tetragonal gold(I) chloride (AuCl) (P4₂/ncm, tetragonal) was studied in r2SCAN+rVV10, where its lowest ω_opt(Γ) (< 0 if imaginary) equals 28.56 cm-1.

Within GGA-PBE, stannite-type copper manganese tin sulfide (ε_[100] = -1.5%, uniaxial) is found to have a total magnetic moment per atom of 0.6 μB/atom. In the lab, unstrained Cu2MnSnS4 (I-42m) shows a saturation moment per atom of 0.5875 μB (in a saturating field, 1.4 K, vibrating-sample magnetometry).

CuPt-ordered Ga₂PAs ((0001) in-plane biaxial strain of +1%) was studied in GGA-PBEsol, where its strain energy E_s equals 2.141 meV per atom and its average in-plane stress (tensile positive) equals 1.711 GPa.

rhombohedral Mg₂PI (R3m, rhombohedral) was studied in vdW-DF-cx, where its mean atomic volume equals 31 Å³/atom.

tetragonal dimanganese arsenide (Mn₂As) (P4/nmm, tetragonal) was studied in LAK, where its DOS within ~0.4 eV of E_F equals 0.660 states/eV per atom and its largest atomic spin magnetic moment equals 3.331 Bohr magnetons. Experiment gives Mn2As (phase not stated) an ordered moment of 3.5 μB (for Mn, site II, neutron diffraction).

monoclinic GeC₃O₈ (C2, monoclinic) ((001) in-plane biaxial strain of +1.5%) was studied in MACE-MPA-0 (machine-learned potential), where its mean atomic volume equals 10 Å³/atom.

cubic germanium nitride (Ge₃N₄) (I4̄3d, cubic) was studied in PET-OMat-S+D3(BJ) (machine-learned potential), where its formation energy from the elements equals -0.2 eV per atom. When Ge3N4 (phase not stated) is measured, the formation enthalpy is -15.1 kcal/mol (298 K).

hexagonal lanthanum oxide (P3̄m1, trigonal) (+6.75% shear, axes [11̄00] and [112̄0]) was studied in PET-OMAD-S (machine-learned potential), where its strain energy E_s equals 17.66 meV per atom and its tangential stress equals 3.436 GPa.

monoclinic MgZn₄O₅ (Cm, monoclinic) was studied in rigid-ion Morse (force field) (remark: without LO-TO splitting), where its highest phonon wavenumber at q = 0 (without LO–TO splitting) equals 652 cm-1.

monoclinic magnesium metasilicate (MgSiO₃) (Cm, monoclinic) was studied in PBE+D3(BJ), where its theoretical lowest direct band-gap energy E_dir equals 1.560 eV. When MgSiO3 (enstatite, Pbca) is measured, the band gap is 8.8 eV (300 K, normal-incidence specular reflectance).

Within GGA-PBEsol, cubic Cs₂NaAlF₆ (Fm3̄m, cubic) (remark: doubtful) is found to have a harmonic mean of the directional hole effective masses of 4.847 m_e.

Within MACE-MPA-0 (machine-learned potential), CdSn2ZnO4 (Imm2) is found to have a mean atomic volume of 19 Å³/atom.

cubic VPtSi (F4̄3m, cubic) was studied in PET-OMat-S (machine-learned potential), where its mean atomic volume equals 16 Å³/atom.

trigonal Al₃P₂As (P3m1, trigonal) was studied in GGA-PBEsol, where its harmonic mean of the directional hole effective masses equals 0.307 m_e, its G_VRH equals 43.60 GPa, its E_Hill equals 111.0 GPa, its stiffness matrix element C11 equals 148.5 GPa and its stiffness matrix element C12 equals 52.97 GPa.

defect chalcopyrite CdAl₂Te₄ (ε_[100] = +2%, uniaxial) was studied in GGA-PBE, where its theoretical lowest direct band-gap energy E_dir equals 1.531 eV.

Within MACE-MPA-0+D3(BJ) (machine-learned potential), trigonal Hg₃Zn₃S₅Se (P3m1, trigonal) is found to have a G_VRH of 17.86 GPa, an E_Hill of 48.81 GPa, a stiffness matrix element C11 of 80.64 GPa, a stiffness matrix element C12 of 47.86 GPa, a stiffness matrix element C13 of 44.49 GPa and a stiffness matrix element C33 of 120.1 GPa.

tetragonal Ca₂HfZrO₆ (P4/mmm, tetragonal) (P = 10 GPa) was studied in GGA-PBE, where its theoretical lowest direct band-gap energy E_dir equals 3.631 eV.

Within r²SCAN, cubic rubidium iodide (RbI) (Fm3̄m, cubic) (using the RbBr cell parameters) is found to have a static dielectric constant κ of 4. In the lab, unstrained RbI (NaCl type, Fm-3m) shows a static permittivity of 5.

Within SevenNet-0+D3(BJ) (machine-learned potential), tetragonal LaZnNO (P4/nmm, tetragonal) (remark: doubtful: the cell is unstable against strain in DFT) is found to have an incompressibility of 70 GPa.

orthorhombic ditungsten carbide (W₂C) (Pbcn, orthorhombic) ((001) in-plane biaxial strain of -1.6%) was studied in MACE-MPA-0 (machine-learned potential), where its mean atomic volume equals 13 Å³/atom.

rhombohedral In₂SeS (R3m, rhombohedral) was studied in PET-MAD-S 1.6+D3(BJ) (machine-learned potential), where its lowest ω_opt(Γ) (< 0 if imaginary) equals 40.24 cm-1.

Within RPBE, cubic MoCu₂Al (F4̄3m, cubic) is found to have a total magnetic moment per atom of 0.4 μB/atom.

Within WC, 2H-silicon carbide is found to have a theoretical lowest direct band-gap energy E_dir of 3.868 eV. Measurements on SiC (cubic, F-43m) find a smallest direct gap of 6.0 eV (300 K).

tetragonal tantalum trialuminide (TaAl₃) (P4/mmm, tetragonal) was studied in EAM (force field) (remark: doubtful: it relaxed to a cell whose proportions differ from the given one's by over 8%), where its mean atomic volume equals 17 Å³/atom. Measurements on TaAl3 (I4/mmm) find a volume of 15.75 Å³/atom (293 K, diffraction).